{"formula": "monoclinic SnGe2Si3N8", "sg": "Pm", "case": "(010) in-plane biaxial strain of -2.4%", "xc": "PET-MAD-S 1.6 (machine-learned potential)", "volume [Å³/atom]": 11}
{"formula": "monoclinic ordered Ge0.5Si0.5O2", "sg": "P2_1/c", "xc": "HSE06@PBE", "calculated band gap [eV]": 4.6}
{"formula": "FeB-type TiSi", "sg": "Pnma", "xc": "LDA (VWN)", "density of states within about 0.2 eV of the Fermi level [states/eV per atom]": 0.320}
{"formula": "orthorhombic ordered W0.75Mo0.25Se2", "sg": "Imm2", "xc": "PBE+D3(BJ)", "lattice constant a [Å]": 3.280, "lattice constant b [Å]": 25.54, "lattice constant c [Å]": 5.682, "density [g/cm³]": 8.924, "mean distance to the nearest neighbour [Å]": 2.533, "shortest distance from W to its first shell of neighbours [Å]": 2.530}
{"formula": "trigonal PbGeP2", "sg": "P3m1", "xc": "B3PW91", "remark": "doubtful: the step to a band edge, which was taken from another method's bands, may not hold here", "calculated smallest direct gap [eV]": 1.297}
{"formula": "rhombohedral MnCdSSe", "sg": "R3m", "xc": "GGA-PBEsol", "remark": "not the ground state", "net magnetic moment [μB/atom]": 1.2}
{"formula": "orthorhombic Nb2Ta2AsP3", "sg": "Pmm2", "case": "+1.2% axial strain in the [100] direction", "xc": "GGA-PBEsol", "remark": "doubtful: the k-mesh, or the interpolation on it, may be too coarse", "density of states within about 0.2 eV of the Fermi level [states/eV per atom]": 0.117}
{"formula": "W2Mo2S7Te", "sg": "P3m1", "case": "+2.25% biaxial strain in the (0001) plane", "xc": "GFN1-xTB (tight binding)", "energy relative to the unstrained cell [meV/atom]": 11.13, "mean in-plane stress, positive in tension [GPa]": 4.375}
{"formula": "trigonal Te", "sg": "P3121", "experiment": "highest zone-centre phonon = 142 cm⁻¹ (Raman)", "xc": "PBE+D3+SOC", "remark": "without LO-TO splitting", "highest zone-center phonon frequency [cm-1]": 129}
{"formula": "monoclinic SnSi2O6", "sg": "C2", "xc": "GGA-PBEsol", "remark": "doubtful", "mean electron effective mass [m_e]": 0.57}
{"formula": "PbMg5S3Se3", "sg": "Cm", "case": "at 4 GPa", "xc": "LDA", "volume [Å³/atom]": 23}
{"formula": "β-lutetium pyrosilicate", "experiment": "optical gap = 7.15 eV (10 K, exciton peak in synchrotron VUV luminescence excitation)", "xc": "GGA-PBEsol", "calculated band gap [eV]": 4.5}
{"formula": "rhombohedral SnZn2GeO6", "sg": "R3", "xc": "GGA-PBE", "volume [Å³/atom]": 11}
{"formula": "orthorhombic SnGeSSe", "sg": "Pmc2_1", "case": "+2% (001) biaxial strain, out-of-plane dimension fixed", "xc": "rev-vdW-DF2", "mean distance to the nearest neighbour [Å]": 2.581, "shortest distance from Ge to its first shell of neighbours [Å]": 2.529, "longest distance from Ge to its first shell of neighbours [Å]": 2.583}
{"formula": "monoclinic V2NbTaO10", "sg": "Pm", "xc": "GGA-PBE", "mean electron effective mass [m_e]": 1.34}
{"formula": "tetragonal ZnNiMn2", "sg": "P4/mmm", "case": "+1% axial strain in the [100] direction", "xc": "GGA-PBEsol", "net magnetic moment [μB/atom]": 1.9}